LiAlI4 (space group I-4) / vdW-DF-cx / CBM effective mass 0.89 m0
AgCuMo5Ti (space group #25) / GGA-PBEsol (remark: doubtful) / room-temperature resistivity 123.0 μΩ cm
BrI2K3 (space group #164) / SCAN (remark: doubtful: it includes the strain energy of another functional's geometry) / ΔEf -1.90 eV atom⁻¹
Ga3LaPt (space group #107) / r²SCAN / DOS near EF (about ±0.2 eV) 0.422 states/eV per atom
AlB2-type zirconium diboride (space group #191), -0.8% strain applied along the [1-100] axis / r²SCAN / lowest optical phonon frequency at Γ (imaginary shown as negative) 452.3 cm-1
ordered Hf0.5Ti0.5Ta2 (space group #216), in the unit cell of HfZrTa4 / r²SCAN / DOS near EF (about ±0.2 eV) 2.417 states/eV per atom / unscreened plasma energy averaged over polarisation directions 3.998 eV / bulk resistivity × MFP, directional mean 7.236 10⁻¹⁶ Ω m²
CaCdH6Ru (space group #8) / GGA-PBEsol / ε(0) 20.2
Bi2BrO4Tm (space group #123), (001) plane strained biaxially by +1.5% / GGA-PBEsol / lattice parameter along the a axis 3.903 Å / c lattice constant 8.992 Å / ρ_calc 8.860 g/cm³ / mean nearest-neighbor separation 2.407 Å / minimum distance from O to its nearest neighbors 2.241 Å / longest O–X distance (X = first-shell neighbor) 2.372 Å; vs observed: unstrained Bi2BrO4Tm (P4/mmm): a = 3.853, c = 9.137 Å (diffraction)
Al2Cu3La (space group #191) / PET-OMat-S (machine-learned potential) / V/N 17.0 Å^3/atom
ordered Mg0.2Cd0.4Zn0.4O (space group #160) / r²SCAN / CBM effective mass 0.17 m0
Cd3ZnSTe3 (space group R3m), -3% biaxial strain in the (11-20) plane / GGA-PBEsol / E_strain 13.12 meV per atom / avg. in-plane stress (+ = tension) -2.312 GPa
Cd2InKSe4 (space group #121), (001) plane strained biaxially by +1% / GGA-PBEsol (remark: doubtful: it relaxed to a cell whose proportions differ from the given one's by over 8%) / E_strain 0.221 meV per atom / avg. in-plane stress (+ = tension) 0.113 GPa
CaZn3S4 (space group Amm2) / WC / calculated minimum direct band gap 1.802 eV
titanium orthosilicate (space group #88) / HISS / calculated minimum direct band gap 5.015 eV
GeLiP2 (space group #122) / GGA-PBEsol / ΔEf -0.03 eV atom⁻¹
AuInLiSc (space group #216) / PET-OMat-S (machine-learned potential) / incompressibility 81 GPa
BaLa2TiO6 (space group C2/m) / GGA-PBEsol / ΔEf -3.16 eV atom⁻¹
HfGe (space group Pnma) / HSE / DOS near EF (about ±0.4 eV) 0.214 states/eV per atom
AuCNO (space group #148), external pressure of 4 GPa / GGA-PBEsol / ε(0) 7.9
Ni5Ag3 (space group Cmmm) / GGA-PBEsol / ΔEf 0.27 eV atom⁻¹
BrCl2HRb4 (space group #10), +0.5% strain applied along the [100] axis / B1WC / calculated E_gap 4.62 eV
double perovskite La2NaO6Ta, (010) plane strained biaxially by -1.6% / GGA-PBEsol / lowest optical phonon frequency at Γ (imaginary shown as negative) 62.16 cm-1 / average ε∞ 4.590 / zero-frequency electronic refractive index (directional average) 2.143
Hf5ZrRh4Cu2 (space group I4/mmm) / r²SCAN / V/N 17.1 Å^3/atom
HfNi5 (space group Cmmm), -1.5% biaxial strain in the (100) plane / rev-vdW-DF2 (remark: doubtful: the average over energy may be far from the value at the Fermi level itself, and can even change the other way) / DOS near EF (about ±0.2 eV) 0.964 states/eV per atom